Calculated properties

Compound; Space group; Case; Theory; Remark; Result; observed
MnFePt3Ni3; P-4m2; -1.5% biaxial strain in the (001) plane; DFT (PBE); -; "density of states within about 0.2 eV of the Fermi level 0.663 states/eV per atom; spin polarisation near the Fermi level -28.08 %; largest spin moment on one atom 3.607 μB; energy relative to the unstrained cell 5.295 meV/atom; mean in-plane stress, positive in tension -4.317 GPa"; -
AgNiCuAl; P4mm, No. 99; -; DFT (PBEsol); -; energy of formation -0.2 eV/atom; -
SnSSe; -; two-dimensional crystal; BLYP; doubtful; electron affinity 4.8 eV; -
LiZnPS4; I-4, No. 82; under an applied pressure of 0.5 GPa; GLLB-SC; -; calculated band gap 4.5 eV; LiZnPS4 (I-4) at ambient pressure: band gap 3.38 eV (powder, optical gap)
trigonal Te; -; -; DFT-LDA; -; volume 32 Å³/atom; volume 33.77 Å³/atom (diffraction)
rhombohedral Bi; -; [1-100], [0001] shear strain component = +4.5%; DFT (PBEsol); doubtful: the k-mesh, or the interpolation on it, may be too coarse; density of states within about 0.2 eV of the Fermi level 0.070 states/eV per atom; -
Ga6AlAs6Sb; Cm; at 2 GPa; DFT (PBEsol); -; "longest distance from Al to its first shell of neighbours 2.583 Å; change in volume -2.723 %"; -
Mg2SnS3; Immm, No. 71; -; DFT (PBE); -; energy of formation -1.0 eV/atom; -